Calculated properties

According to DFT-PBEsol, Au8 Ba2 Bi3 Sb1 (space group Pm) has a lattice constant a of 8.399 angstrom, a lattice parameter b of 4.853 angstrom, a lattice parameter c of 9.243 angstrom, a mass per unit volume of 12.63 g cm⁻³, a mean distance to the closest neighbouring atom of 2.918 angstrom and a lattice angle β of the conventional cell of 114.9 degrees.

At the DFT-r2SCAN level, Co1 Ge1 Mo1 (space group Pnma) (pressure: 4 GPa) shows a lattice constant a of 6.077 angstrom, a lattice parameter b of 3.682 angstrom, a lattice parameter c of 6.962 angstrom, a mass per unit volume of 9.699 g cm⁻³, a mean distance to the closest neighbouring atom of 2.381 angstrom and a shortest Mo–X distance (X in the first shell) of 2.555 angstrom.

At the r²SCAN+D3(BJ) level, Ba1 H4 O4 P2 (space group Ccce) (-1% uniaxial deformation along [001]) shows a lattice constant a of 6.267 angstrom, a lattice parameter b of 14.95 angstrom, a lattice parameter c of 6.056 angstrom, a mass per unit volume of 3.129 g cm⁻³, a mean distance to the closest neighbouring atom of 1.566 angstrom and a shortest P–X distance (X in the first shell) of 1.403 angstrom. In experiments on Ba1 H4 O4 P2 (Ccce), a = 6.239, b = 15.584, c = 6.173 Å (296 K, diffraction, on the paper's own axes). In experiments on unstrained Ba1 H4 O4 P2 (phase not stated), the density is 2.9 g/cm³ (powder).

At the HSE06+D3 level, tetragonal CHN (pressure: 1 GPa) shows a lattice constant a of 4.187 angstrom, a lattice parameter c of 4.218 angstrom, a mass per unit volume of 1.214 g cm⁻³, a mean distance to the closest neighbouring atom of 1.105 angstrom, a shortest H–X distance (X in the first shell) of 1.083 angstrom and a longest center-to-vertex distance in the H coordination polyhedron of 1.083 angstrom. Experimentally, CHN (phase I (tetragonal, high-temperature), I4mm) at ambient pressure has a = 4.63, c = 4.34 Å (diffraction).

At the DFT-HSE06 level, Cd1 Mg2 Se2 Te1 (space group Cmc21) shows a lattice constant a of 13.13 angstrom, a lattice parameter b of 7.535 angstrom, a lattice parameter c of 7.090 angstrom, a mass per unit volume of 4.227 g cm⁻³ and a mean distance to the closest neighbouring atom of 2.629 angstrom.

According to DFT-PBEsol, Al3 Pt1 Ti2 (space group P63/mmc) (biaxially strained by +2% in the (0001) plane) has a lattice constant a of 5.245 angstrom, a lattice parameter c of 7.958 angstrom, a mass per unit volume of 6.513 g cm⁻³, a mean distance to the closest neighbouring atom of 2.629 angstrom, a shortest Pt–X distance (X in the first shell) of 2.526 angstrom and a longest center-to-vertex distance in the Pt coordination polyhedron of 2.526 angstrom.

According to DFT-PBEsol, Cl4 Cu2 Mg1 (space group Aem2) (pressure: 0.5 GPa) has a lattice constant a of 7.355 angstrom, a lattice parameter b of 7.649 angstrom, a lattice parameter c of 10.52 angstrom, a mass per unit volume of 3.290 g cm⁻³, a mean distance to the closest neighbouring atom of 2.275 angstrom and a shortest Mg–X distance (X in the first shell) of 2.330 angstrom.

At the r²SCAN+D3(BJ) level, C6H8As2 (space group P21/c) (pressure: 2 GPa) shows a lattice constant a of 5.080 angstrom, a lattice parameter b of 5.013 angstrom, a lattice parameter c of 12.62 angstrom, a mass per unit volume of 2.538 g cm⁻³, a mean distance to the closest neighbouring atom of 1.224 angstrom and a shortest H–X distance (X in the first shell) of 1.088 angstrom.

At the DFT-r2SCAN level, Al1 Co1 Ir1 Mn1 (space group F-43m) shows a lattice constant a of 5.878 angstrom, a mass per unit volume of 10.89 g cm⁻³ and a mean distance to the closest neighbouring atom of 2.545 angstrom.

At the DFT-PBEsol level, Sn3 U1 (space group P4/mmm) (biaxially strained by +4.5% in the (110) plane) shows a lattice constant a of 4.612 angstrom, a lattice parameter c of 4.746 angstrom, a mass per unit volume of 9.796 g cm⁻³, a mean distance to the closest neighbouring atom of 3.150 angstrom, a shortest Sn–X distance (X in the first shell) of 3.150 angstrom and a longest center-to-vertex distance in the Sn coordination polyhedron of 3.369 angstrom. When unstrained Sn3 U1 (L12, Pm-3m) is measured, the density is 9.95 g/cm³.

At the DFT-PBEsol level, Ga3 In3 P2 Sb4 (space group Cm) shows a lattice constant a of 7.417 angstrom, a lattice parameter b of 12.95 angstrom, a lattice parameter c of 7.487 angstrom, a mass per unit volume of 5.385 g cm⁻³, a mean distance to the closest neighbouring atom of 2.535 angstrom and a lattice angle β of the conventional cell of 109.0 degrees.

At the r²SCAN+rVV10 level, 2H-WTe2 (space group P63/mmc) (at 1 GPa) shows a lattice constant a of 3.529 angstrom, a lattice parameter c of 14.01 angstrom, a mass per unit volume of 9.651 g cm⁻³, a mean distance to the closest neighbouring atom of 2.721 angstrom, a shortest W–X distance (X in the first shell) of 2.721 angstrom and a longest center-to-vertex distance in the W coordination polyhedron of 2.721 angstrom. In experiments on WTe2 (Pmn21) at ambient pressure, the density is 9.43 g/cm³.

According to r²SCAN+D3(BJ), TaS2 (space group R-3m) has a lattice constant a of 3.363 angstrom, a lattice parameter c of 35.88 angstrom, a mass per unit volume of 6.947 g cm⁻³, a mean distance to the closest neighbouring atom of 2.465 angstrom, a shortest S–X distance (X in the first shell) of 2.465 angstrom and a longest center-to-vertex distance in the S coordination polyhedron of 2.465 angstrom. In the lab, it shows a = 3.32 Å (γ, C19 type, X-ray diffraction). In the lab, TaS2 (2s, P63/mmc) shows a density of 6.93 g/cm³ (x-ray).

At the r²SCAN+D3(BJ) level, montroydite (HgO) (space group Pnma) (-0.75% uniaxial strain along [100]) shows a lattice constant a of 6.637 angstrom, a lattice parameter b of 5.504 angstrom, a lattice parameter c of 3.551 angstrom, a mass per unit volume of 11.09 g cm⁻³, a mean distance to the closest neighbouring atom of 2.056 angstrom and a shortest O–X distance (X in the first shell) of 2.056 angstrom. Experiment gives HgO (Pnma) a = 6.612, b = 5.52, c = 3.521 Å (on the paper's own axes). Experiment gives unstrained HgO (orthorhombic, Pnma) a density of 11.23 g/cm³.

According to DFT-r2SCAN, Bi1 Sc4 Se3 (space group Pmmm) (+1.2% uniaxial deformation along [010]) has a lattice constant a of 3.942 angstrom, a lattice parameter b of 5.700 angstrom, a lattice parameter c of 7.942 angstrom, a mass per unit volume of 5.822 g cm⁻³, a mean distance to the closest neighbouring atom of 2.753 angstrom and a shortest Bi–X distance (X in the first shell) of 2.850 angstrom.

According to DFT-PBEsol, manganous oxide (space group R-3m) (biaxially strained by -1.2% in the (0001) plane) has a lattice constant a of 3.109 angstrom, a lattice parameter c of 7.386 angstrom, a mass per unit volume of 5.716 g cm⁻³, a mean distance to the closest neighbouring atom of 2.177 angstrom, a shortest O–X distance (X in the first shell) of 2.177 angstrom and a longest center-to-vertex distance in the O coordination polyhedron of 2.177 angstrom. As measured, unstrained MnO (NaCl type, rhombohedrally distorted, R-3m) has a = 4.45 Å. As measured, unstrained MnO (rock salt, Fm-3m) has a density of 5.365 g/cm³ (298 K, X-ray).